Computed values

Na5CuN2 in I4/mmm, at 6 GPa; vdW-DF3-opt1; electronic density of states near the Fermi level (within about 0.2 eV) 0.340 states/eV per atom
UPSe in P4/nmm, +0.8% uniaxial strain along [001]; HSE06; electronic density of states near the Fermi level (within about 0.2 eV) 0.269 states/eV per atom; spin polarization around the Fermi energy 31.13 %; largest local magnetic moment (spin contribution) 2.001 μB; strain-induced change in total energy 0.443 meV atom⁻¹; applied uniaxial stress (σ > 0 for tension) 0.727 GPa [observed: unstrained UPSe (P4/nmm): ordered moment = 1.35 μB (for U, 4 K, neutron powder diffraction)]
BaCu2P2 in I4/mmm, +3.6% biaxial strain in the (100) plane, other dimensions held; GGA-PBEsol; electronic density of states near the Fermi level (within about 0.2 eV) 0.505 states/eV per atom; strain-induced change in total energy 24.03 meV atom⁻¹; average in-plane stress (σ_xx + σ_yy)/2 (tensile > 0) 5.394 GPa
La2NiCuSi4 in Amm2, +1.2% biaxial strain in the (001) plane; r²SCAN; electronic density of states near the Fermi level (within about 0.2 eV) 0.273 states/eV per atom; strain-induced change in total energy 2.886 meV atom⁻¹; average in-plane stress (σ_xx + σ_yy)/2 (tensile > 0) 2.057 GPa
Ta5Bi in Cmmm, on the lattice of Zr5Bi; r2SCAN+D3(BJ); electronic density of states near the Fermi level (within about 0.2 eV) 1.067 states/eV per atom
D022 VAl3 in I4/mmm, +2% biaxial strain in the (110) plane, other dimensions held; HSE06; electronic density of states near the Fermi level (within about 0.2 eV) 0.119 states/eV per atom; strain-induced change in total energy 11.88 meV atom⁻¹; average in-plane stress (σ_xx + σ_yy)/2 (tensile > 0) 6.370 GPa
CaMgCu2Al2 in P-3m1; r²SCAN; electronic density of states near the Fermi level (within about 0.2 eV) 0.359 states/eV per atom
CrPt4Au3 in I4/mmm; TM; electronic density of states near the Fermi level (within about 0.2 eV) 0.662 states/eV per atom; spin polarization around the Fermi energy 18.95 %; largest local magnetic moment (spin contribution) 2.902 μB
Nb3GaN in Cmcm, -0.8% biaxial strain in the (001) plane; HSE06; electronic density of states near the Fermi level (within about 0.2 eV) 0.398 states/eV per atom; strain-induced change in total energy 2.401 meV atom⁻¹; average in-plane stress (σ_xx + σ_yy)/2 (tensile > 0) -3.379 GPa
Pd2Pb in P63/mmc; GGA-PBEsol; electronic density of states near the Fermi level (within about 0.2 eV) 0.485 states/eV per atom
La4AsP2Se in P2/m; LDA; electronic density of states near the Fermi level (within about 0.2 eV) 0.265 states/eV per atom
V2NiRh in Cmcm, +3% uniaxial strain along [100], other dimensions held; r²SCAN; electronic density of states near the Fermi level (within about 0.2 eV) 1.041 states/eV per atom; applied uniaxial stress (σ > 0 for tension) 7.992 GPa
Cu5Ge in R32, +1.5% uniaxial strain along [11-20], other dimensions held; vdW-DF3-opt2; electronic density of states near the Fermi level (within about 0.2 eV) 0.281 states/eV per atom
HfTaV2O6 in R3; GGA-PBEsol (remark: not the ground state; doubtful: it relaxed to a cell whose proportions differ from the given one's by over 8%); electronic density of states near the Fermi level (within about 0.2 eV) 0.439 states/eV per atom; spin polarization around the Fermi energy 46.83 %; largest local magnetic moment (spin contribution) 1.808 μB
Zr4RuSi4 in C2/m; r²SCAN; electronic density of states near the Fermi level (within about 0.2 eV) 0.430 states/eV per atom
Fe2Pd3Pt2Ni in Pmm2; r²SCAN (remark: doubtful); electronic density of states near the Fermi level (within about 0.2 eV) 0.745 states/eV per atom
Ta5Al in C2/m, at 6 GPa; HISS; electronic density of states near the Fermi level (within about 0.2 eV) 0.486 states/eV per atom
ZrRuCoMg in F-43m, on the lattice of ZrRuCoAl; vdW-DF2; electronic density of states near the Fermi level (within about 0.2 eV) 0.697 states/eV per atom; average v_F 4.050 10⁵ m/s; largest local magnetic moment (spin contribution) 0.000 μB
CoPt2Ni5 in I4/mmm, +0.75% uniaxial strain along [001]; OFR2; electronic density of states near the Fermi level (within about 0.2 eV) 1.152 states/eV per atom; spin polarization around the Fermi energy -66.14 %; largest local magnetic moment (spin contribution) 1.949 μB
V2S3 in R-3c; r2SCAN-L; electronic density of states near the Fermi level (within about 0.2 eV) 0.711 states/eV per atom
BeAu2GeO4 in I-4; LDA; electronic density of states near the Fermi level (within about 0.2 eV) 0.473 states/eV per atom
half-Heusler LiInGe in F-43m; LDA; electronic density of states near the Fermi level (within about 0.2 eV) 0.044 states/eV per atom
VNiSi3 in P2/m; r²SCAN; electronic density of states near the Fermi level (within about 0.2 eV) 0.383 states/eV per atom; spin polarization around the Fermi energy 36.58 %; largest local magnetic moment (spin contribution) 2.033 μB
TiFe2Zn in P4/mmm, on the lattice of TiFe2Cd; r2SCAN+rVV10 (remark: doubtful); electronic density of states near the Fermi level (within about 0.2 eV) 0.690 states/eV per atom; average v_F 2.928 10⁵ m/s; spin polarization around the Fermi energy -40.63 %; largest local magnetic moment (spin contribution) 2.891 μB